When rock-salt NbC is calculated with WC, the volume is 11.1 Å3/atom. When it is measured, the volume is 11.16 Å³/atom (diffraction).
When hexagonal SbVSe<sub>4</sub> (P-6m2) ((0001) biaxial strain, ε = -2%) is calculated with LDA, the net spin moment is 0.14 Bohr magnetons per atom.
When orthorhombic Pt<sub>2</sub>MoSi<sub>3</sub> (Pmc2<sub>1</sub>) (-1.5% uniaxial deformation along [001], cell otherwise fixed) is calculated with PBEsol, the electronic density of states near the Fermi level (within about 0.4 eV) is 0.202 states/eV per atom, the E(ε) − E(0) is 4.289 meV per atom and the σ<sub>uniaxial</sub> (tensile > 0) is -6.195 GPa.
When trigonal ordered SnS<sub>1.5</sub>Se<sub>0.5</sub> (P3m1) ((0001) biaxial strain, ε = -1%) is calculated with PBE+D3(BJ), the cell parameter a is 3.672 angstrom, the c-axis lattice parameter is 23.69 angstrom, the crystal density is 4.953 g/cm^3, the average nearest-neighbor distance is 2.609 angstrom, the shortest bond length from S to its first coordination sphere is 2.583 angstrom and the longest S–neighbour distance in the first coordination sphere is 2.587 angstrom.
When B1 ZnO is calculated with LDA, the volume is 9.4 Å3/atom. When ZnO (P63mc) is measured, the volume is 11.90 Å³/atom (298 K, diffraction).
We ran PBE+D3 on InAlO3 (R-3c) and found that its electron effective mass m* is 0.27 m0.
We ran PBEsol on orthorhombic NbTa<sub>2</sub>VS<sub>8</sub> (Pmmm) and found that its electronic density of states near the Fermi level (within about 0.4 eV) is 0.558 states/eV per atom, its DOS spin polarization near E<sub>F</sub> is 14.33 % and its maximum local spin moment is 0.806 μ_B.
We ran PBE on cubic NbInSr<sub>2</sub>O<sub>6</sub> (Fm-3m) (remark: doubtful) and found that its electron effective mass m* is 2.55 m0.